[DFT (PBE)] CoIr (space group C2/m): mass density = 16.28 g/cm³, mean nearest-neighbour (NN) spacing = 2.594 Å, a-axis lattice constant = 9.569 Å, cell parameter along the b axis = 2.685 Å, unit cell dimension c = 4.499 Å, lattice angle β of the conventional cell = 117.5 °
[PW91] InAlSb₂(110) (space group I-42d), 9.0 Å thick layer: conduction band minimum below the vacuum level = 3.97 eV
[DFT (PBEsol)] beta-tin(II) telluride, Al-on-Sn substitution, 1 of 16 replaced (remark: doubtful): ΔE_sub = 0.37 eV
[PBEsol+D3(BJ)] 2H-CdI2 (space group P-3m1), sheet, 4 layers: mh* (harmonic average over directions) = 0.573 mₑ
[DFT (r2SCAN)] CsGeBr₂Cl(010) (space group Cm), 16.0 Å thick layer: calculated Eg = 2.64 eV
[DFT (r2SCAN)] orthorhombic copper monotelluride, ultrathin sheet, 4-layer slab: work function φ = 4.66 eV
[DFT (PBE)] Sc₃In₂GaN₆ (space group R3): speed of sound (shear waves, polycrystal) = 3.244 km/s, Debye temperature ΘD from the average sound velocity = 444.3 K
[WC] NiTeSe (space group P3m1), (11-20) surface, 3.7 Å film (remark: doubtful: the result may owe much to the strain of another method's geometry): conduction band minimum below the vacuum level = 4.62 eV
[MS2] TiMoTe₂Se₂, ultrathin sheet (remark: doubtful: it includes the strain energy of another functional's geometry): formation energy = -0.61 eV/atom
[DFT (PBEsol)] In₂B₂AlSb₅ (space group C222₁): mean atomic volume = 26.1 Å³ per atom
[DFT (PBEsol)] Ga2AlN3 (space group I-4m2), Mg substituting for Al, 1 in 5: a-axis lattice constant = 3.175 Å, unit cell dimension c = 13.36 Å, average distance from the impurity site to the 4 nearest atoms = 2.050 Å, relative change in volume per atom = 1.439 %
[rigid-ion Morse (force field)] GeSiO4 (space group P-421m), (001) surface, 5.6 Å film: γ_surf = 1.22 J/m2
[DFT (PBEsol)] vacancy-ordered double perovskite cesium chloroplatinate (space group Fm-3m), neutral missing Cs atom, 36-atom simulation cell (remark: doubtful): total spin magnetic moment of the cell = 0.998 Bohr magnetons
[hybrid DFT (HSE06)] aluminum nitride (AlN) (space group F-43m): calculated maximum gap around the Fermi energy = 4.529 eV, calculated E_LUMO − E_HOMO = 4.529 eV; vs experiment: band gap = 5.34 eV (zinc blende, indirect)
[DFT (r2SCAN)] RhCo(10-11) (space group R-3m), 4.5 Å thick layer (remark: doubtful): work function φ = 4.81 eV
[DFT (LDA)] 3R-tungsten disulfide (space group R3m): formation energy = -1.02 eV/atom; vs experiment: WS2 (P63/mmc): formation enthalpy = -259.4 kJ/mol, or -0.8962 eV/atom (thermochemical tables)
[DFT (PBE)] GaAlPSb(11-20) (space group R3m), 4.1 Å thick layer: IP = 5.24 eV
[DFT (PBE)] Ti3NbAl2C2 (space group P3m1), neutral Al vacancy (next to 6 Al, 3 Nb and 3 Ti), 32-atom cell, from the pure elements (remark: doubtful: it includes the strain energy of another functional's geometry): ΔEf = 3.17 eV
[DFT (LDA)] TaWMo (space group I4mm), neutral Mo antisite on the Ta site, 27-atom simulation cell: average DOS within approximately ±0.4 eV of the Fermi level = 0.432 states/eV per atom
[vdW-DF] LuFeGaO₄ (space group Cm): total magnetic moment per atom = 0.58 μB/atom
[PET-OMat-S+D3(BJ) (machine-learned potential)] rock-salt LiCl (space group Fm-3m): mean atomic volume = 15.9 Å³ per atom; vs experiment: volume = 17.00 Å³/atom (diffraction)
[DFT (PBEsol)] Au₈Pb₃Ge (space group P-4m2): formation energy = 0.01 eV/atom
[PBE+D3(BJ)] Sn₂S₃Se (space group C2/m), ultrathin sheet, layer number N = 1 (remark: doubtful): conduction band minimum below the vacuum level = 5.33 eV
[DFT (PBE)] Sn₃Ge₃N₈ (space group R-3m), neutral N interstitial, 28-atom simulation cell (remark: doubtful: the moment doesn't fit the electron count, so bands are partly filled on this k-mesh): total spin magnetic moment of the cell = 0.716 Bohr magnetons, maximum atom-resolved spin moment = 0.165 Bohr magnetons
[MACE-MPA-0+D3(BJ) (machine-learned potential)] TiSn2S4Se2 (space group Cm), sheet, 1 layer: formation energy = -0.64 eV/atom
[DFT (PBE)] ZrTa₂Si₆(001) (space group C222), 6.7 Å thick layer: γ_surf = 2.34 J/m2
[DFT (PBEsol)] CdZnAl₂Ga₂O₈ (space group Imm2): formation energy = -2.18 eV/atom
[DFT (PBE)] wurtzite SiGe (space group P63mc), (10-10) surface, 6.8 Å film, hydrogen-capped: calculated Eg = 1.05 eV; vs experiment: Si0.5Ge0.5 (alloy, amorphous): optical gap = 1.43 eV (film, hydrogenated a-Si,Ge:H, about 50 at.% Ge, magnetron sputtered, Tauc plot)
[DFT (r2SCAN)] rock-salt vanadium carbide (space group Fm-3m), B-on-C substitution, 1 of 16 replaced: average DOS within approximately ±0.4 eV of the Fermi level = 0.535 states/eV per atom
[RPBE] HfTiSi₄ (space group Amm2): average DOS within approximately ±0.2 eV of the Fermi level = 0.225 states/eV per atom
[DFT (r2SCAN)] TiGeSi (space group C2/c), (001) surface, 10.7 Å film: average DOS within approximately ±0.2 eV of the Fermi level = 0.566 states/eV per atom
[hybrid DFT (HSE06)] rock-salt lead selenide(110) (space group Fm-3m), 8.8 Å thick layer: calculated minimum direct energy gap = 1.793 eV; vs experiment: bulk PbSe (rocksalt, Fm-3m): smallest direct gap = 0.29 eV (300 K, direct)